DFT results

Formula & Space group & Case & Functional & Remark & Result & experiment \\
\hline
Sc$_3$Fe$_4$Ge$_2$Si$_2$ & Immm & neutral scandium-on-germanium antisite, supercell of 33 atoms & HSE06 & not the ground state & density of states N(E) averaged over approximately E$_F$ ± 0.4 eV 0.387 states/eV per atom; spin polarisation in the vicinity of the Fermi level -17.14 %; net spin magnetic moment per cell 27.87 Bohr magnetons; maximum site-projected spin moment 2.913 Bohr magnetons & - \\
neptunium nickel germanide (NpNi$_2$Ge$_2$) & I4/mmm & (100) surface plane, 4.0-Å-thick slab & rVV10 & not the ground state & density of states N(E) averaged over approximately E$_F$ ± 0.2 eV 1.019 states/eV per atom; spin polarisation in the vicinity of the Fermi level 28.73 %; maximum site-projected spin moment 3.600 Bohr magnetons & - \\
RbAgS3 & C2/c & - & r2SCAN & - & cell volume per atom 27 Å³ per atom & - \\
Cu3AsS4 & P-43m & neutral S vacancy, 32-atom cell & HSE06 & - & density of states N(E) averaged over approximately E$_F$ ± 0.4 eV 0.131 states/eV per atom & - \\
AlBAs$_2$ & R3m & neutral arsenic-on-aluminum antisite (site 2 of 2), relative to the pure elements, supercell of 72 atoms & HSE06 & doubtful: it includes the strain energy of another functional's geometry & defect formation energy 2.3 eV & - \\
Pt-Cu-Zn compound Pt$_2$CuZn & R$\bar{3}$m & neutral vacant platinum site, supercell of 36 atoms & BEEF-vdW & - & density of states N(E) averaged over approximately E$_F$ ± 0.4 eV 0.469 states/eV per atom & - \\
KPtO$_6$I & P312 & - & PBEsol & - & computed band gap E$_g$ 2.0 eV & - \\
Mo-Cu compound MoCu & P4/mmm & (110) surface plane, 3.6-Å-thick slab & HISS & - & computed band gap E$_g$ 0.0 eV & - \\
epsilon-InSe & P-6m2 & - & DD-RSH-CAM & - & computed maximum bandgap in the neighbourhood of the Fermi energy 1.427 eV; computed energy separation between the highest filled and lowest empty states 1.427 eV & band gap 1.31 eV (4 K, near-band-edge photoluminescence peak) \\
GeBiGaTe4 & R3m & sheet, 1 layer & rev-vdW-DF2 & - & E$_{form}$ -0.1 eV/atom & - \\
sodium cobalt tin oxide (Na$_2$CoSnO$_4$) & P2/m & - & r²SCAN+rVV10 & - & maximum site-projected spin moment 2.632 Bohr magnetons & - \\
4H-ZnS & - & boron substituting for zinc (site 2 of 2), 1 of 16 replaced & r2SCAN & - & lattice parameter a 3.791 Å; cell length c 12.29 Å; average distance from the dopant site to its 4 nearest neighbors 2.006 Å; volume change per atom -2.352 % & - \\
Mo-Co-Pt compound MoCoPt$_{14}$ & P4/mmm & neutral vacant platinum site (site 3 of 5), relative to the pure elements, supercell of 32 atoms & r²SCAN+rVV10 & doubtful: it includes the strain energy of another functional's geometry & defect formation energy 2.0 eV & - \\
WTlOBr4 & C2/m & neutral Br vacancy (site 1 of 2), 28-atom cell & HSE03+SOC & - & density of states N(E) averaged over approximately E$_F$ ± 0.4 eV 0.412 states/eV per atom & - \\
Mg-Pd compound Mg$_5$Pd & P4/mmm & neutral vacant magnesium site (site 2 of 3), supercell of 24 atoms & HSE06 & - & density of states N(E) averaged over approximately E$_F$ ± 0.4 eV 0.317 states/eV per atom & - \\
W2S3Te & P2/m & sheet, 2 layers & r²SCAN+D3(BJ)-ATM+SOC & - & effective mass of electrons 0.56 mₑ & - \\
lithium copper gallium selenide (LiCuGa$_2$Se$_4$) & I$\bar{4}$2m & - & HSE06 & - & lattice parameter a 5.544 Å; cell length c 11.72 Å & - \\
Co$_3$NiSe$_2$S$_6$ & C2/m & - & PBEsol+DMFT & - & maximum PM-phase persistent d-shell moment 0.122 Bohr magnetons; largest instantaneous d-shell magnetic moment 1.362 Bohr magnetons; m*/m$_{band}$ 1.138 & - \\
ordered MoTe$_{1.25}$S$_{0.75}$ & Cm & - & HSE06 & - & computed band gap E$_g$ 1.3 eV & - \\
W3MoS6Se2 & P-6m2 & neutral W vacancy (next to 3 S and 3 Se), 36-atom cell & r²SCAN+rVV10 & - & mean radial displacement of the defect's first coordination shell (positive outward) 0.000 Å; maximum atomic displacement in the host lattice 0.153 Å & - \\
MgScNi & P4/mmm & - & r2SCAN & - & E$_{form}$ -0.2 eV/atom & - \\
Sn$_2$Ge$_2$SSe$_7$ & P3m1 & neutral sulfur-on-selenium antisite (site 4 of 7), relative to the pure elements, supercell of 36 atoms & rev-vdW-DF2 & - & defect formation energy -0.3 eV & - \\
monoclinic GaY4AsS2 & P2/m, no. 10 & neutral Ga on the S site (site 1 of 2), 32-atom cell & r²SCAN+D3(BJ) & - & density of states N(E) averaged over approximately E$_F$ ± 0.4 eV 0.381 states/eV per atom & - \\
rutile-type PdF$_2$ & - & (001) surface plane, 6.9-Å-thick slab & SevenNet-l3i5 (machine-learned potential) & - & surface energy per unit area 0.5 J m⁻² & - \\
Ca-Mg-Au-Al compound CaMgAuAl & C2/m & (001) surface plane, 15.1-Å-thick slab & PBEsol & - & E$_{vac}$ − E$_F$ 3.3 eV & - \\
tin germanide (SnGe$_2$) & Imma & - & r2SCAN & - & lattice parameter a 4.205 Å; unit-cell edge length b 12.71 Å; cell length c 5.992 Å; ρ 5.475 g/cm3; mean nearest-neighbour distance 2.529 Å; minimum pair distance r$_{min}$ (H atoms omitted) 2.469 Å & - \\
La$_2$Ir$_4$GeAs$_3$ & P$\bar{4}$m2 & - & PBEsol & - & density of states N(E) averaged over approximately E$_F$ ± 0.4 eV 0.528 states/eV per atom & - \\
SrAgVTe3 & P21/m & (010) surface, 4.2 Å film & MACE-MPA-0 (machine-learned potential) & - & surface energy per unit area 0.3 J m⁻² & - \\
barium silicide (BaSi) & Pnma & (010) surface plane, 4.1-Å-thick slab & r2SCAN & doubtful: it includes the strain energy of another functional's geometry & surface energy per unit area 0.5 J m⁻² & - \\
D019 MoIr$_3$ & - & copper substituting for iridium, 1 of 18 replaced & PBEsol & - & substitution energy E$_{sub}$ 1.1 eV & - \\
RuNi5 & Pmmn & - & r²SCAN+rVV10 & - & net magnetic moment μ 0.9 μ_B/atom & - \\
calcium magnesium selenide (CaMg$_5$Se$_6$) & C2/m & (010) surface plane, 5.9-Å-thick slab & HISS+SOC & doubtful: it includes the strain energy of another functional's geometry & surface energy per unit area 1.0 J m⁻² & - \\